| crystal | symmetry | method | formation enthalpy [eV per atom] | observed |
|---|---|---|---|---|
| UB2O6 | C2/c | r2SCAN+rVV10 | -2.89 | formation enthalpy -2.928 eV/atom (298.15 K, reaction calorimetry) |
| LiCuO2 | C2/m | r²SCAN | -1.25 | - |
| MoO3 | Pnma | r²SCAN | -2.07 | formation enthalpy -180.3 kcal/mol (orthorhombic MoO3 type, 298 K) |
| CaRh3B2 | P6/mmm | r²SCAN | -0.69 | - |